DFT results

| Crystal | Symmetry | Functional | Result | measured |
|---|---|---|---|---|
| yttrium tritelluride | Cmcm | rVV10 | lattice constant a 4.387 Å; lattice constant b 26.071 Å; lattice constant c 4.389 Å | - |
| zinc-blende AlAs | F-43m | optB88-vdW | lattice constant a 5.712 Å | a = 5.66 Å (298 K) |
| caesium sodium bismuth chloride | Fm-3m | HSE06 | lattice constant a 10.980 Å | a = 10.839 Å (cubic double perovskite, single crystal, 300 K, X-ray diffraction) |
| sulvanite (Cu<sub>3</sub>VS<sub>4</sub>) | - | optB86b-vdW | lattice constant a 5.359 Å | a = 5.38 Å (H2_4, diffraction) |
| Ba<sub>2</sub>YInSe<sub>5</sub> (barium yttrium indium selenide) | Cmc2<sub>1</sub> | BLYP | lattice constant a 4.377 Å; lattice constant b 19.651 Å; lattice constant c 13.810 Å | a = 4.252, b = 18.74, c = 13.271 Å (153 K, diffraction, on the paper's own axes) |
| delafossite silver gallate | R-3m | BLYP | lattice constant a 3.078 Å; lattice constant c 18.975 Å | a = 2.989, c = 18.523 Å (3-layer polytype, powder XRD) |
| neodymium ditelluride | P4/nmm | r²SCAN | lattice constant a 4.521 Å; lattice constant c 9.140 Å | a = 4.377, c = 9.06 Å (Cu2Sb type) |
| Cs<sub>2</sub>Hg<sub>3</sub>I<sub>8</sub> (cesium mercury iodide) | Cm | HSEsol | lattice constant a 7.379 Å; lattice constant b 21.954 Å; lattice constant c 7.795 Å; cell angle β 109.42 degrees | - |